Calculated properties

ZnAl2P2S (Pmn21) by HSE06 hybrid DFT => m*<sub>DOS</sub>,h (HSE06) 1.14 m0, N<sub>v</sub>*K* for holes (HSE06) 3.6, HSE06 hole effective mass along the lightest direction 0.21 m0, min[E<sub>VB1</sub>(k) − E<sub>VB2</sub>(k)] for the top two valence bands near the VBM (HSE06) 0.12 eV, assured p-type complexity factor at the HSE06 level 3.6, assured hole DOS mass m<sub>dh</sub> calculated with the HSE06 hybrid functional 1.14 m0
BiCuO<sub>3</sub> (No. 161), neutral Va<sub>O</sub> by r2SCAN meta-GGA => change in net magnetic moment per vacancy 0.01 μB
Cs<sub>3</sub>SiF<sub>7</sub> (No. 127) by r2SCAN meta-GGA => magnetization M 0.00 μB/atom
Y<sub>3</sub>Ni<sub>8</sub>Ge<sub>8</sub> (No. 123) by r2SCAN meta-GGA => volume per atom 15.2 Å³ per atom
MnNi<sub>15</sub>Cu<sub>4</sub> (No. 2) by r2SCAN meta-GGA => mass density 9.11 g/cc, energy relative to the most stable decomposition products 38 meV/atom, energy of cohesion 4.43 eV atom⁻¹, total DOS at the Fermi energy 0.89 per eV per atom
Na2WO4 (Cmcm) by r2SCAN meta-GGA => formation energy from the elements -2.29 eV atom⁻¹; vs expt.: Na2WO4 (Fd-3m): formation enthalpy -1545 kJ/mol (reaction calorimetry)
GeSiS4 (I-4), (001) surface by r2SCAN meta-GGA => E<sub>surf</sub> 0.62 J/m^2
MgB2C2 (P-31m) by DFT (PBEsol) => modulus of rigidity 106 GPa, Young's modulus (Y) 260 GPa